formula & space group & system & functional & remark & result & observed \\
\hline
cubic Zr3AlC & Pm-3m, cubic & - & DFT (LDA) & doubtful: the average over energy may be far from the value at the Fermi level itself, and can even change the other way & DOS within ~0.4 eV of EF 0.525 states/eV per atom & - \\
monoclinic LaCN2Cl & P21/m, monoclinic & - & SevenNet-0 (machine-learned potential) & - & volume 16.3 Å³ per atom & volume 15.92 Å³/atom (diffraction) \\
Mg2CrMoN4 & P-6m2 & 1 + 1 superlattice & PET-OMat-S (machine-learned potential) & - & formation energy per atom -0.83 eV atom⁻¹ & - \\
trigonal NaAgCdS2 & P3m1, trigonal & - & r2SCAN-L & - & volume 21.8 Å³ per atom & - \\
tetragonal MoWCo8Pt2 & P-4m2, tetragonal & SL with (m, n) = (1, 1) & DFT (r2SCAN) & doubtful & mass density 12.93 g/cm³; mean nearest-neighbour distance 2.473 Å; lattice parameter along the a axis 4.703 Å; cell parameter along the c axis 6.630 Å; average distance between Mo and its 16 nearest neighbours 2.787 Å; average distance between W and its 16 nearest neighbours 2.782 Å & - \\
rutile GeO2 & - & - & HSEsol & - & computed bandgap 3.76 eV & band gap 4.68 eV (rutile) \\
hexagonal ScCo3B2 & P6/mmm, hexagonal & - & DFT (PBEsol) & - & volume 9.9 Å³ per atom & volume 10.27 Å³/atom (diffraction) \\
Sc3SiS2 & Immm & - & SevenNet-0 (machine-learned potential) & - & formation energy per atom -1.55 eV atom⁻¹ & - \\
rhombohedral CrMoGe2O4 & R-3m, rhombohedral & SL with (m, n) = (1, 1) & PET-OMat-S (machine-learned potential) & doubtful: it relaxed to a cell whose proportions differ from the given one's by over 8% & bulk modulus K 107 GPa & - \\
hexagonal La2NiCuAs2 & P-6m2, hexagonal & - & hybrid DFT (HSE06) & - & stiffness matrix element C33 142.3 GPa; stiffness matrix element C44 44.16 GPa; ω_max(Γ) of the simulation cell 231.2 1/cm; Poisson's ratio (Voigt–Reuss–Hill average) 0.275; aggregate compressional wave velocity VP 4.729 km/s; vt (polycrystal) 2.633 km/s & - \\
monoclinic Sr4AgAuO4F2 & C2/m, monoclinic & - & DFT (PBEsol) & doubtful & direction-averaged hole mass mh (harmonic mean) 7.432 m_e & - \\
orthorhombic AgGa3AsPSe2 & Pmm2, orthorhombic & SL with (m, n) = (1, 1) & DFT (r2SCAN) & - & direction-averaged hole mass mh (harmonic mean) 0.232 m_e & - \\
α-CuInSe2 & - & - & PET-OMat-S (machine-learned potential) & - & volume 25.4 Å³ per atom & volume 24.26 Å³/atom (diffraction) \\
hexagonal AgHgGa2O4 & P-6m2, hexagonal & - & WC & - & DOS within ~0.4 eV of EF 0.260 states/eV per atom & - \\
SnAsSe3 & - & two-dimensional structure, 2L, θ = 180°, Se atop Se & DFT (LDA) & - & computed bandgap 0.00 eV & - \\
tetragonal ScTiGe & P4/nmm, tetragonal & - & PBEsol+SOC & - & DOS within ~0.4 eV of EF 0.905 states/eV per atom & - \\